Compound & Space group & Method & Volume [Å³/atom] & expt. \\
\hline
Ir1 Nb1 Si1 & Pnma, No. 62 & MACE-MPA-0 (machine-learned potential) & 15 & volume 14.76 Å³/atom (diffraction) \\